Simulation summary

Calculations on WVS2Se2 (P3m1) (+2.4% biaxial strain in the (0001) plane) with rev-vdW-DF2 yield an a of 3.315 Å, a length of lattice vector c of 12.33 Å, a mass density of 6.462 g cm⁻³, an average distance from each atom to its closest neighbor of 2.447 Å, a d_min(W–first shell) of 2.437 Å and a maximum first-shell bond length around tungsten of 2.557 Å.
With GGA-PBE, we obtain for rhombohedral Sn2Pb3Si3 (R3m) (+2% biaxial strain in the (0001) plane) an a of 4.573 Å, a length of lattice vector c of 44.23 Å, a mass density of 5.865 g cm⁻³, an average distance from each atom to its closest neighbor of 2.732 Å, a d_min(Pb–first shell) of 2.715 Å and a maximum first-shell bond length around lead of 2.970 Å.
With GGA-PBE, we obtain for monoclinic GeSn5N8 (Pm) (+2% biaxial strain in the (001) plane) an a of 8.875 Å, a lattice parameter b of 3.477 Å, a length of lattice vector c of 8.744 Å, a mass density of 5.563 g cm⁻³, an average distance from each atom to its closest neighbor of 2.006 Å and a d_min(Ge–first shell) of 1.859 Å.
With GGA-PBE, we obtain for hexagonal BaLa3Sb3S (P-6m2) (at 3 GPa) an a of 5.395 Å, a length of lattice vector c of 11.90 Å, a mass density of 5.268 g cm⁻³, an average distance from each atom to its closest neighbor of 2.992 Å, a d_min(S–first shell) of 2.786 Å and a maximum first-shell bond length around sulfur of 3.115 Å.
With GGA-PBEsol, we obtain for monoclinic Ge3Sn2SiN8 (Pm) (+2% uniaxial strain along [100]) an a of 8.334 Å, a lattice parameter b of 3.148 Å, a length of lattice vector c of 8.232 Å, a mass density of 5.253 g cm⁻³, an average distance from each atom to its closest neighbor of 1.837 Å and a d_min(Ge–first shell) of 1.828 Å.
With GGA-PBEsol, we obtain for HfZrWMo3 (R3m) an a of 5.307 Å, a length of lattice vector c of 13.10 Å, a mass density of 11.55 g cm⁻³, an average distance from each atom to its closest neighbor of 2.809 Å, a d_min(Hf–first shell) of 3.113 Å and a maximum first-shell bond length around hafnium of 3.274 Å.
With rev-vdW-DF2, we obtain for SnSb2S2Te2 (R3m) an a of 4.184 Å, a length of lattice vector c of 38.49 Å, a mass density of 5.819 g cm⁻³ and an average distance from each atom to its closest neighbor of 2.877 Å.
Calculations on orthorhombic HfTiN (Pmn21) (+1.6% uniaxial strain along [010]) with r2SCAN meta-GGA yield an a of 3.130 Å, a lattice parameter b of 5.269 Å, a length of lattice vector c of 5.041 Å, a mass density of 9.602 g cm⁻³, an average distance from each atom to its closest neighbor of 2.137 Å and a d_min(N–first shell) of 2.096 Å.
With DFT-LDA, we obtain for tetragonal Mo2N (I41/amd) (+2% uniaxial strain along [001]) an a of 4.168 Å, a length of lattice vector c of 8.067 Å, a mass density of 9.759 g cm⁻³, an average distance from each atom to its closest neighbor of 2.082 Å, a d_min(N–first shell) of 2.082 Å and a maximum first-shell bond length around nitrogen of 2.085 Å. In experiments on unstrained Mo2N (tetragonal, I41/amd), a = 4.21, c = 8.06 Å. In experiments on unstrained Mo2N (β, tetragonal, I41/amd), the density is 9.3 g/cm³.
With GGA-PBEsol, we obtain for a two-dimensional (2D) nanosheet of PbCl2 an a of 4.278 Å, an average distance from each atom to its closest neighbor of 2.890 Å and a distance between the outermost atomic planes of 3.000 Å.
With GGA-PBEsol, we obtain for trigonal Ga5AlN6 (P3m1) (+1% uniaxial strain along [11-20]) an a of 3.170 Å, a length of lattice vector c of 15.44 Å, a mass density of 5.644 g cm⁻³, an average distance from each atom to its closest neighbor of 1.932 Å, a d_min(N–first shell) of 1.896 Å and a maximum first-shell bond length around nitrogen of 1.959 Å.
With GGA-PBEsol, we obtain for monoclinic HfZrO4 (Pc) an a of 5.109 Å, a lattice parameter b of 5.195 Å, a length of lattice vector c of 5.274 Å, a mass density of 8.030 g cm⁻³, an average distance from each atom to its closest neighbor of 2.078 Å and an interaxial angle β in the conventional cell of 99.60 °.
With GGA-PBE, we obtain for monoclinic Cd4SbB3O10 (Cm) (-3% biaxial strain in the (010) plane) an a of 7.792 Å, a lattice parameter b of 16.63 Å, a length of lattice vector c of 3.466 Å, a mass density of 5.742 g cm⁻³, an average distance from each atom to its closest neighbor of 1.647 Å and a d_min(O–first shell) of 1.379 Å.
With GGA-PBE, we obtain for Y3VAu5 (R-3) an a of 8.558 Å and a length of lattice vector c of 18.17 Å.
With GGA-PBEsol, we obtain for monoclinic HfGeSi4N8 (Pm) (+2.25% uniaxial strain along [010]) an a of 7.813 Å, a lattice parameter b of 3.080 Å, a length of lattice vector c of 7.845 Å, a mass density of 4.737 g cm⁻³, an average distance from each atom to its closest neighbor of 1.765 Å and a d_min(Hf–first shell) of 1.957 Å.
Calculations on W4GeSi7 (Amm2) (at 4 GPa) with r2SCAN meta-GGA yield an a of 9.072 Å, a lattice parameter b of 4.534 Å, a length of lattice vector c of 7.812 Å, a mass density of 10.38 g cm⁻³ and an average distance from each atom to its closest neighbor of 2.583 Å.
With GGA-PBE, we obtain for tetragonal InGaN2 (P-4m2) an a of 3.380 Å, a length of lattice vector c of 4.843 Å, a mass density of 6.380 g cm⁻³, an average distance from each atom to its closest neighbor of 2.041 Å, a d_min(Ga–first shell) of 1.999 Å and a maximum first-shell bond length around gallium of 1.999 Å.
With r2SCAN+D3(BJ), we obtain for orthorhombic Cu2SeBr2 (Pmmm) (at 4 GPa) an a of 3.506 Å, a lattice parameter b of 3.448 Å, a length of lattice vector c of 9.351 Å, a mass density of 5.375 g cm⁻³, an average distance from each atom to its closest neighbor of 2.319 Å and a d_min(Se–first shell) of 2.341 Å.
With GGA-PBEsol, we obtain for monoclinic Mn3WP2As2 (Pm) (+1.2% biaxial strain in the (001) plane) an a of 5.579 Å, a lattice parameter b of 3.275 Å, a length of lattice vector c of 5.949 Å, a mass density of 8.562 g cm⁻³, an average distance from each atom to its closest neighbor of 2.345 Å and a d_min(As–first shell) of 2.332 Å.
With GGA-PBE, we obtain for MgZn5S6 (Cm) (+2% uniaxial strain along [001]) an a of 14.27 Å, a lattice parameter b of 3.859 Å, a length of lattice vector c of 9.429 Å, a mass density of 3.614 g cm⁻³, an average distance from each atom to its closest neighbor of 2.371 Å and a d_min(S–first shell) of 2.360 Å.
With GGA-PBE, we obtain for η-AuSn4 (Ccce) an a of 6.671 Å, a lattice parameter b of 11.96 Å, a length of lattice vector c of 6.555 Å, a mass density of 8.534 g cm⁻³ and an average distance from each atom to its closest neighbor of 2.906 Å. Experiment gives it a = 6.547, b = 11.757, c = 6.496 Å (X-ray diffraction, on the paper's own axes). Experiment gives AuSn4 (η, PtSn4 type, Aea2) a density of 9.2 g/cm³.
With DFT-LDA, we obtain for cubic NiSi2 (Fm-3m) an a of 5.351 Å, a mass density of 4.980 g cm⁻³, an average distance from each atom to its closest neighbor of 2.317 Å, a d_min(Si–first shell) of 2.317 Å and a maximum first-shell bond length around silicon of 2.317 Å. As measured, it has a = 5.406 Å (cubic) and a density of 4.859 g/cm³ (C1, X-ray).
Calculations on orthorhombic GeSi3O8 (Cmmm) (-0.75% uniaxial strain along [010]) with GGA-PBE yield an a of 6.041 Å, a lattice parameter b of 6.052 Å, a length of lattice vector c of 5.512 Å, a mass density of 4.695 g cm⁻³, an average distance from each atom to its closest neighbor of 1.792 Å and a d_min(Si–first shell) of 1.776 Å.
Calculations on orthorhombic MnWCoNi (Fmmm) (-0.75% biaxial strain in the (001) plane) with DFT-LDA yield an a of 4.904 Å, a lattice parameter b of 7.284 Å, a length of lattice vector c of 9.951 Å, a mass density of 13.32 g cm⁻³, an average distance from each atom to its closest neighbor of 2.411 Å and a d_min(W–first shell) of 2.451 Å.
With GGA-PBEsol, we obtain for hexagonal KPb2PI2 (P-6m2) (at 2 GPa) an a of 4.158 Å, a length of lattice vector c of 12.67 Å, a mass density of 6.462 g cm⁻³, an average distance from each atom to its closest neighbor of 3.117 Å and an avg. NN distance at the I site (6 neighbors) of 3.354 Å.
With r2SCAN meta-GGA, we obtain for orthorhombic NbPb2C2Sn (Imm2) (at 3 GPa) an a of 3.361 Å, a lattice parameter b of 3.377 Å, a length of lattice vector c of 20.96 Å, a mass density of 9.071 g cm⁻³, an average distance from each atom to its closest neighbor of 2.309 Å and a mean distance between the Pb site and its first-shell neighbors of 2.230 Å.
With GGA-PBE, we obtain for orthorhombic W4MoN5 (Amm2) an a of 2.901 Å, a lattice parameter b of 2.871 Å, a length of lattice vector c of 24.84 Å, a mass density of 14.47 g cm⁻³, an average distance from each atom to its closest neighbor of 2.193 Å and a d_min(Mo–first shell) of 2.205 Å.
Calculations on monoclinic CoI2 (C2/m) with rVV10 (remark: doubtful: the cell's symmetry or starting geometry may have kept it from a lower structure) yield an a of 14.13 Å, a lattice parameter b of 3.893 Å, a length of lattice vector c of 6.987 Å, a mass density of 6.070 g cm⁻³, an average distance from each atom to its closest neighbor of 2.677 Å and an interaxial angle β in the conventional cell of 117.1 °. Experiment gives CoI2 (β) a density of 5.45 g/cm³ (298 K).
With r2SCAN meta-GGA, we obtain for rhombohedral Ag3BO3 (R32) an a of 10.08 Å, a length of lattice vector c of 3.181 Å, a mass density of 6.803 g cm⁻³, an average distance from each atom to its closest neighbor of 1.718 Å, a d_min(B–first shell) of 1.375 Å and a maximum first-shell bond length around boron of 1.375 Å. When it is measured, a = 9.873, c = 3.381 Å (single crystal, X-ray diffraction).
With GGA-PBE, we obtain for tetragonal V2Se8I (I422) (+0.75% uniaxial strain along [110]) an a of 9.785 Å, a length of lattice vector c of 12.54 Å, a mass density of 4.761 g cm⁻³, an average distance from each atom to its closest neighbor of 2.483 Å, a d_min(Se–first shell) of 2.360 Å and a maximum first-shell bond length around selenium of 2.640 Å.
With r2SCAN meta-GGA, we obtain for YB3O6 (Ibam) (+1.2% biaxial strain in the (100) plane) an a of 6.013 Å, a lattice parameter b of 8.427 Å, a length of lattice vector c of 7.852 Å, a mass density of 3.628 g cm⁻³, an average distance from each atom to its closest neighbor of 1.479 Å and a d_min(B–first shell) of 1.337 Å.
With GGA-PBE, we obtain for tetragonal MgCdO2 (P4/mmm) an a of 3.241 Å, a length of lattice vector c of 4.580 Å, a mass density of 5.825 g cm⁻³ and an average distance from each atom to its closest neighbor of 2.290 Å.